C6 Si5 Sn1 (P3m1), -0.8% (0001) biaxial strain; GFN1-xTB (tight binding); strain energy Es: 2.336 meV atom⁻¹; average in-plane stress (tensile positive): -4.084 GPa
Se8 Ti1 Zr3 (Cm); HSE; E_f: -1.38 eV/atom
As1 Mn1 O1 Sc1 (P4/nmm), +1% (001) biaxial strain; r2SCAN+rVV10; calculated electronic band gap: 0.00 eV
Hf2NbSe2Te4 (P3m1); r2SCAN+D3(BJ); E_f: -0.99 eV/atom
Sc3CoPt2 (P4/mmm); PET-OMat-S (machine-learned potential); maximum phonon frequency at Γ (simulation cell): 273.9 1/cm
L12 Pt3In (Pm-3m); RPA@r2SCAN; E_f: -0.45 eV/atom
Ga1 In3 P4 (P-4m2), same cell size and shape as In3GaAs4; HISS; calculated electronic band gap: 1.21 eV; vs experiment: In0.75Ga0.25P (P63mc): band gap 1.6 eV (nanostructure, 10 K, photoluminescence assigned to band-to-band emission)
Cs2 H6 Sn1 (P-3m1); HSE; bulk modulus B: 13 GPa
H1 K1 S1 (P2_1/m), (001) in-plane biaxial strain of +2.4%, no out-of-plane cell relaxation; GGA-PBEsol; static k value: 7.4
Cu3 O4 Sr1 (P4/mmm); GGA-PBEsol; mean atomic volume: 13.1 Å^3/atom
Ir1 Rh1 Sc1 Si2 (I-4m2); GGA-PBEsol; mean atomic volume: 15.3 Å^3/atom
KSrTi2O6 (P4/mmm); SevenNet-0 (machine-learned potential); single-crystal elastic constant C44: 70.54 GPa; Voigt-Reuss-Hill Poisson ratio ν_VRH: 0.293; longitudinal sound velocity vl (polycrystalline): 7.841 km/s; S-wave velocity of the polycrystalline material: 4.245 km/s; Debye temperature from elastic wave velocities: 610.2 K
Bi1 In1 O7 Y2 (Ama2); r²SCAN; wavenumber of the lowest-lying optical phonon at the Brillouin zone centre (negative if imaginary): 74.82 1/cm; average high-frequency dielectric constant: 4.649; long-wavelength refractive index n∞ averaged over polarisation directions: 2.156
K2 Na2 Te4 Ti1 (C222); HSE; crystal density: 3.003 g cm⁻³; nearest-neighbor distance averaged over all atoms: 2.936 Å; a: 7.034 Å; unit-cell parameter b: 14.72 Å; c lattice constant: 7.291 Å; mean K-site bond distance (CN = 14): 4.238 Å
Ag1 F2 K1 (P6_3/mmc), -3% (11-20) biaxial strain; r2SCAN+D3(BJ); strain energy Es: 5.008 meV atom⁻¹; average in-plane stress (tensile positive): -1.655 GPa
Al3 Co1 (P4/mmm); GGA-PBEsol; ρ0λ averaged over transport directions: 9.520 10⁻¹⁶ Ω m²; resistivity–mean free path product in the basal plane: 9.795 10⁻¹⁶ Ω m²; c-axis resistivity scaling figure of merit (ρ0λ): 9.015 10⁻¹⁶ Ω m²; Voigt-Reuss-Hill Poisson ratio ν_VRH: 0.364
Hf1 Se1 Te1 (P3m1), +3% (0001) biaxial strain; r2SCAN+D3(BJ); strain energy Es: 17.25 meV atom⁻¹; average in-plane stress (tensile positive): 3.222 GPa
Ca1 F6 W1 (P312); PET-MAD-S 1.6 (machine-learned potential); wavenumber of the lowest-lying optical phonon at the Brillouin zone centre (negative if imaginary): 74.70 1/cm
CaLu2AlO (P4/mmm), on the lattice of CaY2AlO; SCAN+rVV10; density of states within about 0.2 eV of the Fermi energy: 0.495 states/eV per atom
Pt2 S2 Te4 Zr1 (P3m1); optPBE-vdW; density of states within about 0.2 eV of the Fermi energy: 0.448 states/eV per atom
Ge1 Sn3 (Fm-3m); HSE (remark: doubtful: the k-mesh, or the interpolation on it, may be too coarse); density of states within about 0.2 eV of the Fermi energy: 0.545 states/eV per atom; average band velocity magnitude at EF: 13.15 10⁵ m/s
Ag2 Ge1 Se4 Zn1 (I-42m); TM (remark: doubtful: the gap is so narrow that the bands may be crossed or inverted); calculated electronic band gap: 0.05 eV
Ga1 H1 Na1 Sb1 (P3m1); GGA-PBEsol; bulk modulus B: 28 GPa
F6 Na1 Nb1 (Fm-3m); GGA-PBEsol (remark: without LO-TO splitting); highest-frequency Γ mode without LO–TO splitting: 678 1/cm
3R-WS2 (R3m), -2.4% uniaxial strain along [1-100]; optB88-vdW; strain energy Es: 7.804 meV atom⁻¹; longitudinal stress in uniaxial tension (+) or compression (−): -5.762 GPa
Cd4ZnTe5 (R3m); PBEsol+D3(BJ); mean atomic volume: 31.7 Å^3/atom
S2 Sc2 Te1 (Immm), +4.5% (100) biaxial strain; r²SCAN; mean atomic volume: 26.9 Å^3/atom
Hg1 P2 (Pna2_1), -0.75% strain applied along the [001] axis; r²SCAN; mean atomic volume: 23.0 Å^3/atom
As3 Ga2 In2 P1 (P3m1); GGA-PBEsol; mean atomic volume: 24.7 Å^3/atom
L12 ZrAl3 (Pm-3m), at 6 GPa; HSE; calculated electronic band gap: 0.00 eV; vs experiment: ZrAl3 (tetragonal, I4/mmm) at ambient pressure: band gap 0 eV (a metal, no gap)
As1 Mn5 (Cmmm), same cell size and shape as Co5As; r²SCAN (remark: doubtful); calculated electronic band gap: 0.00 eV
Ba1 Co1 O8 Si2 Sr2 (P-3m1); GGA-PBEsol; G_VRH: 48.56 GPa; Young's modulus E in the Hill approximation: 126.3 GPa; single-crystal elastic constant C11: 176.6 GPa; single-crystal elastic constant C12: 78.27 GPa; single-crystal elastic constant C13: 53.15 GPa; single-crystal elastic constant C33: 231.4 GPa